Computed values

Crystal, Space group, observed, Method, Result
NaVO2, C2/m, "a = 5.176, b = 3.008, c = 5.634 Å (powder, 91.5 K, diffraction, on the paper's own axes)", PBE, density 4.153 g/cm³; mean distance to the nearest neighbour 2.125 Å; lattice constant a 5.248 Å; lattice constant b 2.970 Å; lattice constant c 5.704 Å; β of the conventional cell 107.7 °
HfTa5N6, P-31m, -, PBE, density 14.56 g/cm³; mean distance to the nearest neighbour 2.245 Å; lattice constant a 5.104 Å; lattice constant c 5.902 Å; mean distance from the Hf site to its 6 nearest neighbours 2.272 Å
AlBNSb, P3m1, -, rev-vdW-DF2, density 4.530 g/cm³; mean distance to the nearest neighbour 2.191 Å; lattice constant a 2.778 Å; lattice constant c 9.520 Å; mean distance from the Sb site to its 9 nearest neighbours 2.895 Å
WS3, Cmce, -, PBEsol, density 4.747 g/cm³; mean distance to the nearest neighbour 2.202 Å; lattice constant a 8.216 Å; lattice constant b 11.71 Å; lattice constant c 8.143 Å; mean distance from the S site to its first shell of neighbours 2.515 Å
willemite-II silicon nitride, -, Si3N4 (amorphous): density = 3.1 g/cm³, PBEsol, density 3.461 g/cm³; mean distance to the nearest neighbour 1.748 Å; lattice constant a 6.457 Å; shortest distance from Si to another atom 1.748 Å
Cs2RbI3, I4/mmm, -, PBE, density 3.489 g/cm³; mean distance to the nearest neighbour 3.819 Å; lattice constant a 5.481 Å; lattice constant c 23.19 Å; mean distance from the I site to its 6 nearest neighbours 3.873 Å
Gd3SnC, Pm-3m, a = 4.93 Å (cubic antiperovskite), PBE, density 8.258 g/cm³; mean distance to the nearest neighbour 2.679 Å; lattice constant a 4.948 Å; mean distance from the Sn site to its 12 nearest neighbours 3.499 Å
AgHg2GaS4, Pmn21, -, PBEsol, density 6.282 g/cm³; mean distance to the nearest neighbour 2.391 Å; lattice constant a 8.097 Å; lattice constant b 6.955 Å; lattice constant c 6.638 Å; mean distance from the Hg site to its 4 nearest neighbours 2.550 Å
W2Re2S3Se5, P3m1, -, PBE+D3(BJ), density 9.121 g/cm³; mean distance to the nearest neighbour 2.463 Å; lattice constant a 3.225 Å; lattice constant c 24.88 Å; mean distance from the Re site to its 6 nearest neighbours 2.466 Å
Rb2PtC2, P-3m1, "a = 5.369, c = 5.224 Å (diffraction)", PBE, density 4.768 g/cm³; mean distance to the nearest neighbour 2.188 Å; lattice constant a 5.467 Å; lattice constant c 5.247 Å; mean distance from the Rb site to its 9 nearest neighbours 3.439 Å
TaVC2, R-3m, -, PBEsol, density 10.71 g/cm³; mean distance to the nearest neighbour 2.130 Å; lattice constant a 3.051 Å; lattice constant c 14.76 Å; mean distance from the Ta site to its 6 nearest neighbours 2.187 Å
NiReS4, P2/m, -, PBEsol, density 6.918 g/cm³; mean distance to the nearest neighbour 2.260 Å; lattice constant a 4.773 Å; lattice constant b 3.328 Å; lattice constant c 5.639 Å; β of the conventional cell 90.43 °